- PdNi2AgSn2 [Cmmm], +0.8% biaxial strain in the (100) plane: PET-OMat-S (machine-learned potential) V/N 18.4 Å³ per atom
- CsCaSbCl₆ [P312, no. 149]: r2SCAN+D3(BJ)-ATM V/N 36.0 Å³ per atom
- Sr₂CdPSb [Cmc2₁, no. 36]: PET-OMat-S (machine-learned potential) V/N 30.9 Å³ per atom
- potassium gallium indium oxide K₂GaInO₄ [P2/m, no. 10]: LDA V/N 12.9 Å³ per atom
- lutetium iridium silicide LuIrSi₃ [I4mm, no. 107]: vdW-DF-cx V/N 16.7 Å³ per atom
- Bi4Sb2S3 [P-3m1]: HSE06+D3 V/N 28.5 Å³ per atom
- TiRhCu [I4mm]: PBEsol V/N 13.5 Å³ per atom
- SnAs₂Se₂Te₂ [R3m, no. 160]: rVV10 V/N 28.0 Å³ per atom
- AuPO₄ [C2/c, no. 15]: rVV10 (remark: doubtful: it relaxed to a cell whose proportions differ from the given one's by over 8%) V/N 14.1 Å³ per atom
- BeZn₃SeS₃ [Pmm2, no. 25]: PBEsol V/N 18.6 Å³ per atom
- monoclinic Sc₂O₃, +0.75% axial strain in the [001] direction: PET-OMAD-S (machine-learned potential) V/N 11.0 Å³ per atom; vs observed: unstrained Sc2O3 (Ia-3): volume 11.96 Å³/atom (diffraction)
- rhombohedral graphite (C) [R-3m], -3.6% biaxial strain in the (0001) plane: GFN1-xTB (tight binding) V/N 8.0 Å³ per atom; vs observed: unstrained C (R-3m): volume 8.74 Å³/atom (diffraction)